Calculated properties

## CuScW₂O₈ (space group C2/c)
PBEsol results
volume: 11.3 A^3/atom

## (100) La₂Ni₂In surface (space group P4/mbm), 7.5 Å thick layer
PBEsol results
γ_surf: 1.19 J/m^2

## Co₉Ag₂Cu (space group Pm)
r2SCAN results
remark: doubtful: it includes the strain energy of another functional's geometry
formation enthalpy: 0.21 eV per atom

## HfSnO4 (space group Cmmm), (010) surface, 13.7 Å film
PBE results
remark: doubtful: it includes the strain energy of another functional's geometry
γ_surf: 1.07 J/m^2

## rhombohedral molybdenum disulfide, 2D slab, 2 monolayers
rev-vdW-DF2 results
remark: doubtful
ionization potential (IP): 5.71 eV
experiment: MoS2 (2H monolayer, P63/mmc): ionisation energy 6.02 eV (monolayer, UPS)

## (100) ZrPtSi₂ surface (space group Pmn2₁), 8.1 Å thick layer
rev-vdW-DF2 results
vacuum work function: 4.41 eV

## In2GaTe2S2 (space group Pm)
PBE results
density of states N(E) averaged over approximately EF ± 0.4 eV: 0.273 states/eV per atom

## In₇PAs₆ (space group R3), substitutional lead impurity at the indium site (site 1 of 3), 1 out of 14
r2SCAN results
theoretical E_gap (HOMO-LUMO): 0.000 eV

## (112̄0) Al₂PAs surface (space group R3m), 7.9 Å thick layer
PBEsol results
ionization potential (IP): 5.57 eV

## LiCu₂VS₄ (space group P4̄2m)
GW (G₀W₀@PBE) results
theoretical bandgap energy: 2.24 eV

## HfTiN2 (space group P4/nmm), C substituting for N (next to 5 Hf and 1 Ti), 6.25% C
PBE results
density of states N(E) averaged over approximately EF ± 0.4 eV: 0.379 states/eV per atom

## NbMo₃S₇Se (space group P3m1), neutral vacancy on the sulfur sublattice (site 3 of 7), 36-atom cell, μi = μi(pure element)
PBE+D3(BJ) results
formation energy E_f: 3.39 eV

## aluminum antimonide (AlSb) (space group Cmcm), (100)-oriented surface, 10.9 Å thick layer
PBE+D4+SOC results
vacuum work function: 4.41 eV
experiment: AlSb (zincblende, F-43m): work function 4.86 eV

## Ti2HfCN2 (space group Cm), neutral C vacancy, under -1.5% of biaxial strain in the (11-20) plane, 24-atom cell
PBEsol results
density of states N(E) averaged over approximately EF ± 0.4 eV: 0.345 states/eV per atom

## Cd₃Zn₃TeS₂Se₃ (space group P31m), neutral antisite tellurium on the cadmium sublattice, 36-site supercell
PBE0 results
theoretical E_gap (HOMO-LUMO): 1.716 eV

## In2GaAlAs4 (space group Cm), (010) surface, 4.2 Å film
HSE06@PBE results
ionization potential (IP): 5.61 eV